ScNa3Br6 in P-31c, No. 163
functional: DFT-r2SCAN
cell volume per atom: 30 Å³ per atom
experiment: volume = 29.78 Å³/atom (diffraction)

CuLaBaTlO5 in Aem2, No. 39
functional: DFT-r2SCAN
cell volume per atom: 15 Å³ per atom

Ag3SbS3 in P6_3, No. 173
functional: r2SCAN+rVV10
cell volume per atom: 24 Å³ per atom
experiment: Ag3SbS3 (R3c): volume = 21.94 Å³/atom (diffraction)

SnNa2O3 in C2/m, No. 12
functional: DFT-PBE
cell volume per atom: 13 Å³ per atom

TlLiCs2F6 in Fm-3m, No. 225
functional: DFT-HSE06
cell volume per atom: 17 Å³ per atom

BiGd4O4Br in P4_2/mmc, No. 131
functional: DFT-r2SCAN
cell volume per atom: 20 Å³ per atom

ZrSrN2 in R-3m, No. 166
functional: DFT-r2SCAN
cell volume per atom: 15 Å³ per atom

cristobalite-like BPO4
functional: DFT-PBE
cell volume per atom: 11 Å³ per atom
experiment: volume = 10.38 Å³/atom (diffraction)

alpha-quartz SiO2 in P3_121, No. 152
functional: DFT-r2SCAN
cell volume per atom: 13 Å³ per atom
experiment: volume = 12.56 Å³/atom (298 K, diffraction)

MnO in R-3m, No. 166
functional: r2SCAN+U
cell volume per atom: 11 Å³ per atom
experiment: MnO (Fm-3m): volume = 10.99 Å³/atom (diffraction)

ZrNbC2 in R-3m
functional: DFT-r2SCAN
cell volume per atom: 12 Å³ per atom

RuCoFeGe in P2_1/m, No. 11
functional: DFT-r2SCAN
cell volume per atom: 13 Å³ per atom

g-C3N4 in P-6m2
functional: r2SCAN+rVV10
cell volume per atom: 9 Å³ per atom

AgK3O2 in P4_2/mcm, No. 132
functional: DFT-HSE06
cell volume per atom: 20 Å³ per atom
experiment: AgK3O2 (P212121): volume = 21.24 Å³/atom (diffraction)

NO2 in R3m
functional: r2SCAN+D4
cell volume per atom: 13 Å³ per atom
experiment: NO2 (P21/c): volume = 13.54 Å³/atom (228 K, diffraction)

Nb3KO6 in Immm, No. 71
functional: DFT-r2SCAN
cell volume per atom: 13 Å³ per atom